Relaxed structures from a DFT study of Co on Sb's site in Sb2S3 (Pnma)

They can include metastable forms and reference structures, such as a clean host or a free molecule. Learned potentials proposed many of the starting structures, and made any amorphous part.

A periodic cell (CoS36Sb23, charge +2, atomic moments summing to 3.3 μB), relaxed in r2SCAN+rVV10 with forces of up to 0.17 eV/Å left:
60
Lattice="0 0 -11.2231 0 -11.4668 0 -11.522 0 0" pbc="T T T"
Sb -3.919 -10.288 -11.179
Sb -0.003 -10.299 -11.215
Sb -5.768 -6.889 -10.393
Sb -9.6 -6.769 -10.358
Sb -1.932 -6.786 -10.392
S -5.779 -1.469 -10.209
S -1.941 -1.469 -10.217
S -9.627 -1.448 -10.218
S -5.721 -9.148 -9.35
S -9.905 -8.924 -9.066
S -1.651 -8.948 -9.102
Sb -0.016 -2.54 -8.957
Sb -7.71 -2.533 -8.944
Sb -3.845 -2.549 -8.932
S -0.012 -5.961 -8.732
S -7.71 -6.226 -8.578
S -3.807 -6.174 -8.609
Co -0.05 -7.941 -7.705
S -7.692 -0.536 -7.399
S -3.845 -0.538 -7.405
S -0.003 -0.526 -7.398
Sb -7.897 -8.395 -7.296
Sb -3.729 -8.279 -7.275
S -9.595 -3.483 -6.67
S -5.763 -3.47 -6.663
S -1.921 -3.472 -6.68
S -1.547 -7.543 -6.16
S -10.017 -7.642 -6.131
S -5.66 -7.304 -5.877
Sb -9.628 -1.219 -5.677
Sb -5.765 -1.214 -5.654
Sb -1.91 -1.218 -5.69
Sb -7.683 -4.602 -4.953
Sb -3.842 -4.603 -4.924
Sb -0.013 -4.647 -4.919
S -7.67 -10.004 -4.492
S -3.812 -10.039 -4.513
S -11.5 -10.242 -4.331
S -7.672 -2.37 -3.907
S -3.862 -2.355 -3.901
S -0.008 -2.382 -3.928
Sb -5.726 -8.697 -3.569
Sb -1.849 -8.984 -3.268
Sb -9.636 -8.968 -3.248
S -9.605 -5.292 -3.194
S -5.754 -5.271 -3.176
S -1.911 -5.284 -3.176
S -9.549 -10.945 -1.672
S -5.74 -10.859 -1.652
S -1.948 -10.923 -1.654
Sb -9.594 -3.262 -1.681
Sb -1.909 -3.252 -1.663
Sb -5.751 -3.3 -1.62
S -11.506 -7.995 -0.878
S -7.725 -7.985 -0.794
S -3.791 -7.965 -0.801
S -11.504 -4.314 -0.392
S -7.701 -4.366 -0.346
S -3.792 -4.371 -0.343
Sb -7.588 -10.328 -0.009

A periodic cell (CoS36Sb23, charge +4), relaxed in r2SCAN+rVV10 with forces of up to 0.24 eV/Å left:
60
Lattice="0 0 -11.2231 0 -11.4668 0 -11.522 0 0" pbc="T T T"
Sb -11.511 -10.12 -10.91
Sb -5.737 -6.833 -10.472
Sb -9.603 -6.719 -10.506
Sb -1.874 -6.68 -10.426
S -9.636 -1.506 -10.291
S -1.998 -1.496 -10.274
S -5.835 -1.574 -10.221
S -9.867 -8.889 -9.166
S -1.545 -8.806 -9.051
S -5.66 -9.023 -9.001
Sb -7.76 -2.636 -9.008
Sb -3.877 -2.599 -8.978
Sb -0.051 -2.542 -9.002
S -11.436 -6.077 -8.796
S -7.743 -6.136 -8.653
S -3.706 -6.079 -8.591
Co -11.372 -7.973 -7.784
S -0.041 -0.513 -7.471
Sb -7.527 -8.237 -7.404
S -7.779 -0.662 -7.437
S -3.866 -0.585 -7.445
Sb -3.838 -8.191 -7.348
S -5.8 -3.52 -6.678
S -9.796 -3.583 -6.587
S -1.882 -3.489 -6.629
S -10.118 -7.626 -6.034
S -5.754 -7.269 -5.908
S -0.498 -6.999 -5.772
Sb -9.675 -1.206 -5.712
Sb -1.995 -1.145 -5.744
Sb -5.83 -1.266 -5.628
Sb -7.712 -4.637 -4.989
Sb -3.927 -4.6 -4.964
Sb -0.143 -4.349 -4.837
S -7.7 -10.086 -4.541
S -3.817 -10.043 -4.541
S -0.018 -10.256 -4.242
S -7.732 -2.378 -3.98
S -3.895 -2.343 -3.966
S -0.058 -2.177 -3.775
Sb -5.767 -8.872 -3.505
S -9.795 -5.266 -3.322
Sb -9.613 -9.036 -3.213
Sb -1.902 -9.016 -3.166
S -5.776 -5.274 -3.223
S -1.907 -5.232 -3.211
S -5.74 -10.983 -1.754
Sb -5.791 -3.268 -1.687
Sb -9.637 -3.243 -1.677
S -9.517 -10.958 -1.589
S -2.006 -10.964 -1.614
Sb -1.958 -3.195 -1.629
S -0.01 -8.004 -0.924
S -7.573 -8.052 -0.721
S -3.858 -8.042 -0.692
S -7.711 -4.439 -0.473
S -3.873 -4.376 -0.407
S -0.026 -4.295 -0.397
Sb -7.603 -10.447 -0.087
Sb -3.879 -10.439 -0.08

A periodic cell (CoS36Sb23, charge -2), relaxed in r2SCAN+rVV10 with forces of up to 0.10 eV/Å left:
60
Lattice="0 0 -11.2231 0 -11.4668 0 -11.522 0 0" pbc="T T T"
Sb -5.775 -6.968 -10.574
S -9.635 -1.453 -10.226
S -5.79 -1.491 -10.228
S -1.93 -1.449 -10.219
Sb -9.706 -6.915 -10.083
Sb -1.828 -6.931 -10.123
S -5.766 -9.241 -9.57
S -9.633 -9.269 -9.459
S -1.906 -9.277 -9.47
Sb -3.856 -2.561 -8.951
Sb -7.708 -2.568 -8.945
Sb -0.016 -2.536 -8.948
S -7.678 -6.336 -8.658
S -3.854 -6.327 -8.694
S -0.005 -6.357 -8.271
S -7.697 -0.58 -7.419
S -3.842 -0.576 -7.422
S -0.004 -0.58 -7.352
Sb -7.665 -8.413 -7.115
Sb -3.819 -8.379 -7.126
S -5.763 -3.472 -6.697
S -9.595 -3.519 -6.641
S -1.924 -3.515 -6.633
Co 0 -7.364 -6.216
S -5.748 -7.226 -5.968
S -9.356 -7.176 -5.816
S -2.164 -7.123 -5.807
Sb -5.764 -1.198 -5.737
Sb -9.656 -1.287 -5.561
Sb -1.87 -1.281 -5.551
Sb -11.506 -4.904 -5.026
S -0.008 -9.17 -4.896
Sb -7.69 -4.616 -4.914
Sb -3.803 -4.616 -4.911
S -7.679 -10.039 -4.61
S -3.884 -10.043 -4.609
S -7.681 -2.34 -3.9
S -3.841 -2.336 -3.895
S -0.004 -2.27 -3.897
Sb -5.782 -8.995 -3.33
Sb -9.537 -8.691 -3.332
Sb -2.019 -8.72 -3.313
S -9.601 -5.27 -3.174
S -1.901 -5.265 -3.176
S -5.755 -5.263 -3.13
S -9.635 -10.875 -1.966
S -1.907 -10.887 -1.956
S -5.78 -10.948 -1.781
Sb -9.6 -3.239 -1.653
Sb -1.881 -3.227 -1.668
Sb -5.741 -3.257 -1.622
S -0.025 -7.997 -1.174
S -7.724 -7.971 -0.942
S -3.812 -7.966 -0.939
S -11.504 -4.32 -0.382
S -7.682 -4.335 -0.368
S -3.792 -4.329 -0.373
Sb -0.009 -10.258 -0.269
Sb -3.81 -10.253 -0.008
Sb -7.756 -10.248 -0.023

A periodic cell (CoS36Sb23, charge -2, atomic moments summing to 1.9 μB), relaxed in r2SCAN+rVV10 with forces of up to 0.14 eV/Å left:
60
Lattice="0 0 -11.2231 0 -11.4668 0 -11.522 0 0" pbc="T T T"
Sb -5.76 -7.005 -10.595
Sb -1.831 -6.953 -10.239
Sb -9.677 -6.946 -10.216
S -9.627 -1.472 -10.191
S -5.782 -1.476 -10.176
S -1.937 -1.464 -10.184
S -9.608 -9.299 -9.558
S -5.766 -9.267 -9.617
S -1.936 -9.298 -9.547
Sb -7.69 -2.574 -8.901
Sb -3.869 -2.571 -8.907
Sb -0.016 -2.553 -8.92
S -7.685 -6.31 -8.705
S -3.85 -6.302 -8.736
S -0.005 -6.536 -8.437
S -7.704 -0.555 -7.399
S -3.833 -0.556 -7.397
S -0.003 -0.56 -7.38
Sb -7.682 -8.316 -7.085
Sb -3.813 -8.293 -7.105
S -5.766 -3.438 -6.674
S -9.596 -3.462 -6.604
S -1.925 -3.46 -6.598
Co -0.005 -7.464 -6.265
S -5.745 -7.185 -5.957
S -9.331 -7.1 -5.75
S -2.196 -7.057 -5.751
Sb -9.612 -1.184 -5.615
Sb -5.765 -1.19 -5.644
Sb -1.923 -1.185 -5.607
S -0.009 -9.523 -4.929
Sb -11.514 -4.608 -4.879
Sb -7.703 -4.597 -4.879
Sb -3.805 -4.594 -4.878
S -3.864 -10.05 -4.627
S -7.693 -10.04 -4.615
S -7.674 -2.291 -3.882
S -3.848 -2.281 -3.881
S -0.004 -2.29 -3.888
Sb -9.585 -8.809 -3.383
Sb -1.968 -8.845 -3.379
Sb -5.77 -9.001 -3.275
S -5.753 -5.257 -3.095
S -9.606 -5.194 -3.122
S -1.905 -5.19 -3.123
S -1.899 -10.966 -1.952
S -9.651 -10.947 -1.952
S -5.774 -11.005 -1.827
Sb -9.578 -3.18 -1.565
Sb -5.742 -3.233 -1.625
Sb -1.906 -3.174 -1.57
S -7.683 -8.048 -1.074
S -3.853 -8.038 -1.065
S -0.018 -8.03 -1.137
S -11.501 -4.3 -0.342
S -7.669 -4.313 -0.337
S -3.805 -4.307 -0.336
Sb -0.018 -10.298 -0.228
Sb -7.758 -10.296 -0.068
Sb -3.802 -10.288 -0.05

A periodic cell (CoS36Sb23, charge -4), relaxed in r2SCAN+rVV10 with forces of up to 0.13 eV/Å left:
60
Lattice="0 0 -11.2231 0 -11.4668 0 -11.522 0 0" pbc="T T T"
Sb -5.748 -6.982 -10.562
Sb -9.7 -6.898 -10.29
Sb -1.77 -6.898 -10.336
S -5.788 -1.484 -10.206
S -9.64 -1.447 -10.163
S -1.926 -1.442 -10.16
S -9.627 -9.24 -9.539
S -5.766 -9.201 -9.542
S -1.917 -9.226 -9.528
Sb -7.706 -2.543 -8.868
Sb -3.862 -2.536 -8.876
Sb -0.019 -2.524 -8.863
S -7.718 -6.277 -8.695
S -3.818 -6.257 -8.734
S -11.514 -6.339 -8.524
S -7.678 -0.525 -7.4
S -3.864 -0.523 -7.401
S -0.004 -0.557 -7.315
Sb -3.78 -8.267 -7.194
Sb -7.694 -8.304 -7.131
S -5.768 -3.428 -6.705
S -9.585 -3.452 -6.631
S -1.932 -3.452 -6.622
Co -11.503 -6.846 -6.437
S -5.749 -7.184 -5.966
S -9.505 -7.227 -5.751
S -2.009 -7.2 -5.784
Sb -5.758 -1.162 -5.744
Sb -9.68 -1.247 -5.471
Sb -1.831 -1.25 -5.453
Sb -11.511 -4.891 -5.112
Sb -7.703 -4.653 -4.872
Sb -3.785 -4.654 -4.878
S -0.031 -9.992 -4.677
S -7.725 -10.011 -4.616
S -3.865 -10.044 -4.624
S -7.689 -2.355 -3.868
S -3.834 -2.351 -3.877
S -11.52 -2.053 -3.766
Sb -1.929 -8.913 -3.417
Sb -9.701 -8.838 -3.439
Sb -5.796 -8.986 -3.251
S -9.549 -5.28 -3.158
S -1.951 -5.285 -3.164
S -5.748 -5.269 -3.112
S -5.78 -11.009 -1.827
S -1.954 -10.953 -1.819
S -9.601 -10.93 -1.84
Sb -9.592 -3.241 -1.702
Sb -1.885 -3.243 -1.704
Sb -5.74 -3.242 -1.591
S -7.667 -8.04 -1.084
S -3.87 -8.037 -1.072
S -0.03 -8.028 -1.06
S -11.504 -4.332 -0.406
S -7.676 -4.318 -0.362
S -3.8 -4.316 -0.355
Sb -7.774 -10.279 -0.057
Sb -0.002 -10.29 -0.103
Sb -3.791 -10.266 -0.018

A periodic cell (CoS36Sb23, charge -3, atomic moments summing to 1.2 μB), relaxed in r2SCAN+rVV10 with forces of up to 0.11 eV/Å left:
60
Lattice="0 0 -11.2231 0 -11.4668 0 -11.522 0 0" pbc="T T T"
Sb -3.806 -10.279 -11.203
Sb -5.759 -6.974 -10.554
Sb -9.668 -6.871 -10.292
Sb -1.84 -6.875 -10.314
S -5.79 -1.503 -10.23
S -9.634 -1.442 -10.194
S -1.935 -1.441 -10.187
S -9.627 -9.205 -9.511
S -5.766 -9.185 -9.506
S -1.91 -9.201 -9.491
Sb -7.704 -2.548 -8.909
Sb -3.865 -2.543 -8.91
Sb -0.016 -2.518 -8.91
S -7.729 -6.288 -8.683
S -3.807 -6.277 -8.708
S -0.003 -6.209 -8.618
S -7.683 -0.544 -7.423
S -3.865 -0.539 -7.428
S -0.005 -0.554 -7.339
Sb -3.797 -8.313 -7.159
Sb -7.701 -8.333 -7.13
S -5.769 -3.45 -6.716
S -9.609 -3.466 -6.631
S -1.908 -3.471 -6.62
Co -11.517 -6.929 -6.478
S -5.753 -7.22 -5.958
S -9.429 -7.208 -5.775
S -2.09 -7.181 -5.787
Sb -5.763 -1.185 -5.766
Sb -9.687 -1.236 -5.505
Sb -1.843 -1.24 -5.487
Sb -11.51 -4.814 -5.143
Sb -7.703 -4.653 -4.878
Sb -3.797 -4.657 -4.885
S -0.022 -9.917 -4.652
S -7.702 -10.05 -4.58
S -3.863 -10.071 -4.591
S -7.69 -2.357 -3.887
S -3.835 -2.352 -3.893
S -0.009 -2.066 -3.812
Sb -9.645 -8.887 -3.362
Sb -1.935 -8.929 -3.351
Sb -5.778 -9.008 -3.252
S -9.588 -5.279 -3.186
S -1.915 -5.269 -3.194
S -5.753 -5.275 -3.118
S -5.769 -11.009 -1.779
S -9.586 -10.936 -1.793
S -1.961 -10.95 -1.778
Sb -9.591 -3.251 -1.708
Sb -1.892 -3.24 -1.712
Sb -5.74 -3.242 -1.62
S -0.014 -8.035 -1.079
S -7.671 -8.03 -1.021
S -3.86 -8.023 -0.998
S -11.508 -4.31 -0.421
S -7.675 -4.319 -0.376
S -3.8 -4.312 -0.372
Sb -0.002 -10.262 -0.063
Sb -7.732 -10.288 -0.017

A periodic cell (CoS36Sb23, charge -3, atomic moments summing to 2.5 μB), relaxed in r2SCAN+rVV10 with forces of up to 0.13 eV/Å left:
60
Lattice="0 0 -11.2231 0 -11.4668 0 -11.522 0 0" pbc="T T T"
Sb -5.778 -6.986 -10.62
Sb -9.675 -6.952 -10.203
Sb -1.836 -6.946 -10.236
S -5.796 -1.506 -10.217
S -9.635 -1.447 -10.16
S -1.921 -1.445 -10.159
S -9.628 -9.306 -9.557
S -5.761 -9.248 -9.647
S -1.943 -9.291 -9.543
Sb -7.707 -2.566 -8.897
Sb -3.856 -2.547 -8.892
Sb -0.022 -2.542 -8.889
S -7.673 -6.35 -8.707
S -3.855 -6.324 -8.74
S -0.015 -6.51 -8.428
S -7.673 -0.554 -7.411
S -3.86 -0.534 -7.423
S -11.518 -0.575 -7.324
Sb -7.626 -8.402 -7.104
Sb -3.85 -8.34 -7.128
S -5.758 -3.446 -6.672
S -9.583 -3.48 -6.597
S -1.934 -3.472 -6.59
Co -0.016 -7.375 -6.204
S -5.75 -7.205 -5.974
S -9.28 -7.151 -5.806
S -2.262 -7.092 -5.765
Sb -5.752 -1.15 -5.745
Sb -1.833 -1.252 -5.486
Sb -9.658 -1.249 -5.512
S -0.012 -9.466 -4.946
Sb -7.702 -4.584 -4.887
Sb -3.785 -4.578 -4.884
Sb -11.5 -4.881 -4.848
S -3.876 -10.058 -4.616
S -7.687 -10.043 -4.626
S -7.684 -2.308 -3.863
S -3.815 -2.303 -3.835
S 0 -2.069 -3.784
Sb -9.583 -8.743 -3.455
Sb -1.991 -8.813 -3.381
Sb -5.775 -8.989 -3.292
S -5.752 -5.269 -3.096
S -9.621 -5.231 -3.114
S -1.872 -5.234 -3.11
S -9.637 -10.9 -1.96
S -1.92 -10.946 -1.96
S -5.788 -10.987 -1.833
Sb -9.594 -3.16 -1.598
Sb -5.735 -3.244 -1.615
Sb -1.874 -3.148 -1.631
S -7.696 -8.024 -1.064
S -3.853 -8.033 -1.069
S -0.027 -8.021 -1.147
S -7.694 -4.311 -0.362
S -3.777 -4.293 -0.369
Sb -0.026 -10.294 -0.258
S -11.493 -4.269 -0.342
Sb -7.786 -10.294 -0.097
Sb -3.81 -10.285 -0.046

A periodic cell (CoS36Sb23, charge -1, atomic moments summing to 1 μB), relaxed in r2SCAN+rVV10:
60
Lattice="0 0 -11.2231 0 -11.4668 0 -11.522 0 0" pbc="T T T"
Sb -5.754 -6.973 -10.571
Sb -9.663 -6.977 -10.168
Sb -1.85 -6.989 -10.199
S -9.622 -1.466 -10.202
S -5.781 -1.463 -10.182
S -1.943 -1.465 -10.197
S -5.769 -9.271 -9.632
S -9.607 -9.317 -9.511
S -1.929 -9.318 -9.499
Sb -7.695 -2.575 -8.934
Sb -3.863 -2.58 -8.938
Sb -0.015 -2.55 -8.936
S -7.652 -6.332 -8.702
S -3.877 -6.327 -8.729
S -0.001 -6.523 -8.348
S -7.705 -0.561 -7.406
S -3.836 -0.564 -7.408
S -0.006 -0.545 -7.405
Sb -7.668 -8.37 -7.108
Sb -3.833 -8.35 -7.113
S -5.763 -3.45 -6.651
S -9.604 -3.455 -6.608
S -1.917 -3.456 -6.607
Co -0.001 -7.601 -6.319
S -5.752 -7.195 -5.957
S -9.397 -7.167 -5.847
S -2.123 -7.118 -5.847
Sb -9.606 -1.175 -5.654
Sb -1.935 -1.175 -5.655
Sb -5.771 -1.194 -5.637
S -0.01 -9.418 -4.921
Sb -11.51 -4.564 -4.858
Sb -7.68 -4.574 -4.88
Sb -3.814 -4.571 -4.876
S -7.683 -10.023 -4.602
S -3.876 -10.034 -4.615
S -7.678 -2.291 -3.896
S -3.849 -2.285 -3.894
S -0.004 -2.297 -3.873
Sb -5.776 -8.976 -3.294
Sb -9.562 -8.769 -3.329
Sb -1.993 -8.801 -3.334
S -9.594 -5.2 -3.122
S -5.755 -5.231 -3.111
S -1.913 -5.199 -3.12
S -9.665 -10.928 -1.986
S -1.889 -10.942 -1.976
S -5.773 -10.965 -1.807
Sb -9.585 -3.195 -1.567
Sb -5.744 -3.222 -1.603
Sb -1.901 -3.191 -1.57
S -0.02 -8.026 -1.146
S -7.725 -8.02 -1.037
S -3.805 -8.007 -1.013
Sb -0.017 -10.301 -0.254
S -11.5 -4.306 -0.332
S -7.661 -4.31 -0.323
S -3.815 -4.313 -0.327
Sb -7.754 -10.281 -0.055
Sb -3.807 -10.276 -0.032

A periodic cell (CoS36Sb23, charge -1, atomic moments summing to 2.7 μB), relaxed in r2SCAN+rVV10:
60
Lattice="0 0 -11.2231 0 -11.4668 0 -11.522 0 0" pbc="T T T"
Sb -5.75 -6.987 -10.538
Sb -9.649 -7.002 -10.33
Sb -1.85 -7 -10.34
S -9.625 -1.469 -10.169
S -5.781 -1.45 -10.15
S -1.944 -1.463 -10.165
S -9.57 -9.326 -9.574
S -5.765 -9.279 -9.624
S -1.964 -9.317 -9.549
Sb -7.694 -2.56 -8.891
Sb -3.866 -2.562 -8.893
Sb -0.021 -2.553 -8.895
S -3.858 -6.297 -8.751
S -7.678 -6.307 -8.736
S -11.518 -6.615 -8.552
S -7.702 -0.535 -7.379
S -3.84 -0.537 -7.38
S -0.005 -0.533 -7.396
Sb -7.699 -8.273 -7.098
Sb -3.818 -8.263 -7.116
Co -0.026 -7.851 -6.552
S -9.605 -3.429 -6.588
S -5.765 -3.419 -6.616
S -1.917 -3.428 -6.584
S -5.754 -7.144 -5.944
S -9.447 -7.095 -5.808
S -2.074 -7.059 -5.831
Sb -5.777 -1.175 -5.592
Sb -9.608 -1.143 -5.637
Sb -1.942 -1.14 -5.637
S -0.006 -9.664 -4.954
Sb -7.69 -4.552 -4.836
Sb -11.514 -4.519 -4.827
Sb -3.821 -4.545 -4.834
S -7.699 -9.993 -4.609
S -3.85 -10 -4.626
S -7.678 -2.261 -3.863
S -3.848 -2.255 -3.863
S -0.004 -2.268 -3.839
Sb -1.955 -8.874 -3.383
Sb -9.582 -8.839 -3.388
Sb -5.769 -8.957 -3.246
S -9.59 -5.178 -3.084
S -5.754 -5.205 -3.078
S -1.919 -5.178 -3.086
S -9.666 -10.957 -1.951
S -1.879 -10.967 -1.95
S -5.766 -11.007 -1.866
Sb -5.746 -3.194 -1.561
Sb -9.583 -3.176 -1.531
Sb -1.905 -3.176 -1.536
S -7.694 -8.068 -1.104
S -3.834 -8.06 -1.086
S -0.016 -8.043 -1.063
S -11.5 -4.305 -0.306
S -7.654 -4.296 -0.293
S -3.822 -4.296 -0.296
Sb -0.01 -10.338 -0.191
Sb -7.742 -10.326 -0.097
Sb -3.809 -10.312 -0.061

A periodic cell (CoS36Sb23, charge +1, atomic moments summing to 0.9 μB), relaxed in r2SCAN+rVV10 with forces of up to 0.16 eV/Å left:
60
Lattice="0 0 -11.2231 0 -11.4668 0 -11.522 0 0" pbc="T T T"
Sb -3.927 -10.279 -11.193
Sb -0.002 -10.251 -11.188
Sb -9.613 -6.723 -10.452
Sb -5.781 -6.865 -10.388
Sb -1.976 -6.776 -10.394
S -9.639 -1.451 -10.206
S -5.78 -1.457 -10.192
S -1.935 -1.457 -10.201
S -5.77 -9.137 -9.411
S -9.912 -8.853 -9.128
S -1.611 -8.914 -9.104
Sb -7.719 -2.537 -8.939
Sb -3.846 -2.548 -8.938
Sb -0.016 -2.534 -8.926
S -11.52 -6.053 -8.709
S -7.713 -6.202 -8.61
S -3.852 -6.212 -8.624
Co -0.011 -7.938 -7.72
S -7.694 -0.536 -7.393
S -3.849 -0.55 -7.392
S -0.006 -0.521 -7.392
Sb -7.866 -8.366 -7.334
Sb -3.667 -8.324 -7.221
S -9.595 -3.46 -6.67
S -1.916 -3.467 -6.668
S -5.769 -3.467 -6.647
S -10.026 -7.641 -6.19
S -1.561 -7.383 -6.204
S -5.712 -7.259 -5.885
Sb -9.632 -1.212 -5.662
Sb -5.768 -1.2 -5.656
Sb -1.917 -1.219 -5.655
Sb -0.008 -4.656 -4.936
Sb -7.673 -4.604 -4.93
Sb -3.848 -4.598 -4.938
S -7.69 -9.978 -4.51
S -3.845 -10.017 -4.52
S -0.004 -10.202 -4.355
S -7.686 -2.36 -3.897
S -0.002 -2.384 -3.933
S -3.843 -2.346 -3.914
Sb -5.755 -8.635 -3.637
Sb -1.868 -8.96 -3.279
Sb -9.653 -8.965 -3.213
S -9.6 -5.29 -3.172
S -1.909 -5.276 -3.185
S -5.753 -5.216 -3.165
S -9.565 -10.938 -1.675
S -1.958 -10.895 -1.662
Sb -9.591 -3.262 -1.672
Sb -1.905 -3.254 -1.665
S -5.737 -10.836 -1.649
Sb -5.743 -3.218 -1.622
S -0.003 -7.975 -0.92
S -7.755 -7.981 -0.848
S -3.774 -7.953 -0.8
S -11.511 -4.326 -0.376
S -7.663 -4.315 -0.357
S -3.802 -4.343 -0.356
Sb -7.583 -10.292 -0.004

A periodic cell (CoS36Sb23, charge +1, atomic moments summing to 2.6 μB), relaxed in r2SCAN+rVV10 with forces of up to 0.20 eV/Å left:
60
Lattice="0 0 -11.2231 0 -11.4668 0 -11.522 0 0" pbc="T T T"
Sb -3.94 -10.274 -11.184
Sb -0.022 -10.261 -11.2
Sb -5.762 -6.876 -10.384
Sb -9.578 -6.778 -10.393
Sb -1.958 -6.785 -10.38
S -5.785 -1.46 -10.195
S -1.947 -1.45 -10.208
S -9.626 -1.436 -10.206
S -5.769 -9.145 -9.399
S -9.894 -8.911 -9.09
S -1.626 -8.933 -9.12
Sb -7.718 -2.54 -8.94
Sb -3.849 -2.549 -8.937
Sb -0.018 -2.53 -8.947
S -11.513 -5.938 -8.743
S -7.702 -6.216 -8.589
S -3.832 -6.225 -8.599
Co -0.006 -7.894 -7.722
S -7.695 -0.538 -7.393
S -3.848 -0.546 -7.397
S -0.007 -0.517 -7.393
Sb -7.863 -8.376 -7.276
Sb -3.686 -8.357 -7.217
S -9.599 -3.461 -6.669
S -5.764 -3.468 -6.65
S -1.92 -3.469 -6.676
S -1.546 -7.502 -6.154
S -10.002 -7.605 -6.144
S -5.704 -7.26 -5.874
Sb -9.631 -1.207 -5.667
Sb -5.77 -1.206 -5.653
Sb -1.91 -1.219 -5.673
Sb -0.005 -4.651 -4.926
Sb -7.682 -4.6 -4.937
Sb -3.85 -4.598 -4.926
S -7.686 -9.99 -4.511
S -3.852 -10.021 -4.509
S -0.007 -10.225 -4.346
S -7.677 -2.355 -3.909
S -0.004 -2.38 -3.929
S -3.856 -2.35 -3.903
Sb -5.763 -8.64 -3.619
Sb -1.871 -8.966 -3.278
Sb -9.661 -8.971 -3.231
S -9.598 -5.273 -3.177
S -1.911 -5.271 -3.174
S -5.76 -5.229 -3.162
S -9.559 -10.941 -1.678
S -1.969 -10.901 -1.658
Sb -9.588 -3.239 -1.674
Sb -1.907 -3.239 -1.667
S -5.751 -10.837 -1.648
Sb -5.746 -3.241 -1.612
S -11.511 -7.977 -0.905
S -7.752 -7.969 -0.829
S -3.785 -7.951 -0.799
S -11.502 -4.297 -0.396
S -7.689 -4.329 -0.343
S -3.798 -4.345 -0.348
Sb -7.588 -10.296 -0.001

A periodic cell (CoS36Sb23, charge +1, atomic moments summing to 4.2 μB), relaxed in r2SCAN+rVV10 with forces of up to 0.17 eV/Å left:
60
Lattice="0 0 -11.2231 0 -11.4668 0 -11.522 0 0" pbc="T T T"
Sb -7.647 -10.266 -11.195
Sb -3.885 -10.249 -11.161
Sb -0.005 -10.229 -11.18
Sb -9.561 -6.83 -10.381
Sb -5.756 -6.842 -10.376
Sb -1.935 -6.828 -10.39
S -5.793 -1.451 -10.218
S -9.629 -1.44 -10.232
S -1.954 -1.449 -10.228
S -5.744 -9.107 -9.372
S -9.803 -8.982 -9.166
S -1.715 -8.983 -9.163
Sb -7.714 -2.542 -8.964
Sb -3.86 -2.547 -8.96
Sb -0.025 -2.531 -8.98
S -11.518 -5.971 -8.711
S -7.691 -6.203 -8.587
S -3.819 -6.187 -8.601
Co -0.013 -7.822 -7.593
S -7.704 -0.544 -7.413
S -3.851 -0.543 -7.418
S -0.011 -0.526 -7.418
Sb -7.811 -8.329 -7.228
Sb -3.753 -8.286 -7.227
S -9.609 -3.488 -6.676
S -5.769 -3.471 -6.679
S -1.923 -3.476 -6.684
S -1.66 -7.505 -6.074
S -9.853 -7.517 -6.042
S -5.73 -7.302 -5.858
Sb -9.631 -1.224 -5.692
Sb -5.778 -1.219 -5.671
Sb -1.92 -1.218 -5.701
Sb -7.694 -4.61 -4.948
Sb -3.842 -4.605 -4.933
Sb 0 -4.649 -4.917
S -7.672 -10.069 -4.482
S -3.852 -10.046 -4.503
S -11.514 -10.241 -4.368
S -7.683 -2.357 -3.936
S -3.862 -2.35 -3.93
S -0.016 -2.378 -3.938
Sb -5.767 -8.795 -3.451
Sb -9.644 -8.954 -3.32
Sb -1.862 -8.965 -3.32
S -9.6 -5.264 -3.177
S -5.761 -5.254 -3.174
S -1.924 -5.259 -3.174
S -9.568 -10.893 -1.662
S -1.956 -10.88 -1.652
Sb -9.596 -3.226 -1.669
Sb -1.913 -3.225 -1.663
S -5.751 -10.835 -1.633
Sb -5.756 -3.265 -1.634
S -11.513 -7.951 -0.905
S -7.712 -7.943 -0.83
S -3.796 -7.934 -0.818
S -11.511 -4.289 -0.399
S -7.694 -4.335 -0.355
S -3.812 -4.339 -0.355

A periodic cell (CoS36Sb23, charge +3, atomic moments summing to 1.1 μB), relaxed in r2SCAN+rVV10 with forces of up to 0.23 eV/Å left:
60
Lattice="0 0 -11.2231 0 -11.4668 0 -11.522 0 0" pbc="T T T"
Sb -3.734 -10.288 -11.139
Sb -9.109 -6.399 -10.694
Sb -1.744 -7.115 -10.577
Sb -5.475 -6.859 -10.433
S -5.886 -1.438 -10.2
S -2 -1.45 -10.229
S -9.674 -1.416 -10.1
S -1.932 -9.344 -9.541
S -5.673 -9.195 -9.549
Sb -0.079 -2.561 -8.987
Sb -3.952 -2.544 -9.01
Sb -7.755 -2.535 -8.866
S -7.533 -6.258 -8.721
S -3.701 -6.286 -8.701
S -11.296 -6.852 -8.471
S -10.605 -8.752 -8.285
S -0.094 -0.555 -7.398
S -3.891 -0.536 -7.448
Sb -3.746 -8.365 -7.296
S -7.724 -0.523 -7.336
Sb -7.694 -8.308 -7.164
S -5.783 -3.491 -6.597
S -9.652 -3.445 -6.606
S -2.044 -3.462 -6.538
Co -11.38 -8.013 -6.417
S -5.695 -7.285 -5.986
S -1.915 -7.303 -5.866
S -9.405 -7.133 -5.76
Sb -1.968 -1.122 -5.8
Sb -5.87 -1.201 -5.661
Sb -9.657 -1.212 -5.561
S -11.435 -9.618 -4.853
Sb -7.779 -4.564 -4.912
Sb -3.874 -4.639 -4.86
Sb -0.075 -4.56 -4.822
S -7.656 -10.002 -4.643
S -3.849 -10.101 -4.478
S -7.741 -2.287 -3.911
S -0.035 -2.305 -3.824
S -3.978 -2.429 -3.672
Sb -5.746 -8.856 -3.477
Sb -1.951 -8.784 -3.406
Sb -9.494 -8.775 -3.349
S -5.882 -5.317 -3.138
S -1.922 -5.251 -3.086
S -9.635 -5.186 -3.1
S -9.561 -10.954 -2.007
S -1.798 -10.96 -1.921
S -5.884 -10.853 -1.771
Sb -5.633 -3.237 -1.825
Sb -9.692 -3.176 -1.598
Sb -1.906 -3.197 -1.588
S -11.435 -8.055 -1.054
S -3.7 -8.002 -0.984
S -7.667 -7.886 -0.996
Sb -11.466 -10.413 -0.357
S -3.839 -4.29 -0.369
S -0.006 -4.298 -0.281
Sb -7.631 -10.254 -0.166
S -7.88 -4.37 -0.199
